DFT results

LaYSc$_2$O$_6$ [Cm, monoclinic] (-1% biaxial strain in the (001) plane) was studied in LDA, where its calculated smallest direct gap equals 3.289 eV.

Within PET-MAD-S 1.6 (machine-learned potential), NaMgGa$_8$ [C2/m, monoclinic] is found to have a volume of 19.3 Å³/atom.

Ta2O5 [Pmmn] (-1.5% biaxial strain in the (001) plane) was studied in PBE, where its energy relative to the unstrained cell equals 10.13 meV/atom and its mean in-plane stress, positive in tension equals -7.163 GPa.

Within PBE, RuBC [P-6m2] is found to have a volume of 9.0 Å³/atom.

Within PBEsol, V$_2$WHf$_2$C$_5$ [R$\bar{3}$m, rhombohedral] is found to have a volume of 10.4 Å³/atom.

ScAgC$_2$ [P4/nmm, tetragonal] (at 4 GPa) was studied in PET-MAD-S 1.6 (machine-learned potential), where its volume equals 12.5 Å³/atom.

Within PBE, CuMnSb [I$\bar{4}$m2, tetragonal] (+2% biaxial strain in the (100) plane, other dimensions held) is found to have a largest spin moment on one atom of 3.987 μB, an energy relative to the unstrained cell of 7.935 meV/atom and a mean in-plane stress, positive in tension of 3.225 GPa. Experiment gives unstrained CuMnSb (F-43m) an ordered moment of 3.8 μB (single crystal, for Mn, single-crystal neutron diffraction at low temperature).

Within PBE, Zr$_2$Ni$_2$ZnGe [Amm2, orthorhombic] (-1% uniaxial strain along [010]) is found to have a longest distance from Zr to its first shell of neighbours of 3.339 Å and a mean transverse strain of 0.272 %.

Within PBE+D3+SOC, 4H-CdI$_2$ is found to have a volume of 36.3 Å³/atom. As measured, CdI2 (P3m1) has a volume of 35.48 Å³/atom (diffraction).

InY2AlN4 [P-4m2] (-1% uniaxial strain along [100]) was studied in SevenNet-l3i5+D3(BJ) (machine-learned potential), where its volume equals 14.9 Å³/atom.

Within r2SCAN+rVV10, PbSi3C3Sn [P3m1] (+1.5% uniaxial strain along [11-20]) (remark: doubtful: the cells may differ in a second way, such as a distortion that only some of them made, so their differences needn't come from the stated change) is found to have a density of states within about 0.4 eV of the Fermi level of 0.187 states/eV per atom.

Sc2O3 [P42/mcm] was studied in MACE-MPA-0 (machine-learned potential), where its volume equals 13.5 Å³/atom. When Sc2O3 (Ia-3) is measured, the volume is 11.96 Å³/atom (diffraction).

BaPbTi2O6 [I4mm] (-1% biaxial strain in the (110) plane) was studied in PBEsol, where its calculated band gap equals 2.11 eV.

Within PBE, Ni$_3$In$_5$Al [P3m1, trigonal] is found to have a density of states within about 0.2 eV of the Fermi level of 0.434 states/eV per atom.

Ti$_3$N$_2$O$_3$ [Cm, monoclinic] (+0.5% biaxial strain in the (010) plane) was studied in r2SCAN, where its volume equals 11.5 Å³/atom.

Within PBE, ordered Mg$_{0.25}$Cd$_{0.5}$Zn$_{0.25}$Te [I$\bar{4}$, tetragonal] (-1% biaxial strain in the (001) plane) is found to have a strain normal to the (001) plane of 1.231 %.

RePt2Ni [P4/mmm] (on the lattice of FePt2Ni) was studied in PBE (remark: doubtful), where its mean Fermi velocity equals 3.204 10⁵ m/s.

Within PBEsol, LuCo$_4$B [P6/mmm, hexagonal] (on the lattice of YCo4B) is found to have a density of states within about 0.4 eV of the Fermi level of 1.142 states/eV per atom, a spin polarisation near the Fermi level of -54.51 % and a largest spin moment on one atom of 1.597 μB.

Within GFN1-xTB (tight binding), 39R-SiC [R3m] (+4.5% biaxial strain in the (0001) plane, other dimensions held) is found to have a hole mass (harmonic mean over directions) of 0.767 m_e. In experiments on unstrained SiC (α, hexagonal, P63mc), the hole mass is 1 m_e.

Sn2SiGeO8 [Cmmm] was studied in SevenNet-0 (machine-learned potential), where its formation energy equals -1.84 eV/atom.

ordered TaSi$_{0.5}$Ge$_{0.5}$ [Pmmm, orthorhombic] (at 1.5 GPa) was studied in rSCAN, where its density of states within about 0.2 eV of the Fermi level equals 0.404 states/eV per atom and its mean Fermi velocity equals 8.190 10⁵ m/s.

TaN [P6$_3$mc, hexagonal] was studied in PBE, where its volume equals 13.2 Å³/atom. Experiment gives TaN (P6/mmm) a volume of 11.31 Å³/atom (diffraction).

Co$_2$PtNi [Cmmm, orthorhombic] was studied in r2SCAN, where its density of states within about 0.2 eV of the Fermi level equals 0.760 states/eV per atom, its mean Fermi velocity equals 4.037 10⁵ m/s, its spin polarisation near the Fermi level equals -62.53 % and its largest spin moment on one atom equals 2.043 μB.

Within PBE, SnGe$_2$Se$_3$ [C2/m, monoclinic] (+2.25% biaxial strain in the (010) plane, other dimensions held) is found to have a mean distance to the nearest neighbour of 2.815 Å, a shortest distance from Sn to its first shell of neighbours of 2.879 Å and a longest distance from Sn to its first shell of neighbours of 3.232 Å.

Within PBE, TlInBi$_2$ [P4/mmm, tetragonal] is found to have a density of states within about 0.2 eV of the Fermi level of 0.530 states/eV per atom, a shear modulus (Hill average) of 11.01 GPa, a Young's modulus (Hill average) of 30.10 GPa, an elastic constant C11 of 48.66 GPa, an elastic constant C12 of 36.33 GPa and an elastic constant C13 of 32.28 GPa.

Within PBE+rVV10L, Sr3AlNbO7 [I4mm] (remark: doubtful: it includes the strain energy of another functional's geometry) is found to have a formation energy of -2.94 eV/atom.

InGa$_3$N$_3$As [P3m1, trigonal] was studied in PET-OMat-S (machine-learned potential), where its formation energy equals -0.11 eV/atom.

anatase-type SnO2 [I41/amd] was studied in PBEsol (remark: without LO-TO splitting), where its highest zone-center phonon frequency equals 724 cm-1. Experimentally, SnO2 (rutile, P42/mnm) has a highest zone-centre phonon of 777 cm⁻¹ (single crystal, B2g mode).

SrS$_2$ [I4/mcm, tetragonal] was studied in PBEsol, where its bulk modulus equals 54 GPa.

InI [Cmcm, orthorhombic] (-1.6% uniaxial strain along [010]) was studied in r2SCAN, where its mean electron effective mass equals 0.25 m_e.

CoNiPI [P3m1] (on the lattice of CoNiPBr) was studied in revPBE, where its net magnetic moment equals 0.46 μB/atom.

Within r2SCAN, TiTaNbN$_3$ [C2/c, monoclinic] is found to have a density of states within about 0.4 eV of the Fermi level of 0.347 states/eV per atom and an energy relative to the Imm2 order of -13.19 meV/atom.